K2PtS15 (Cc): calculated and measured properties

Volume: calculated: r2SCAN+rVV10 24.87 Å³/atom | expt.: 27.53 Å³/atom (diffraction)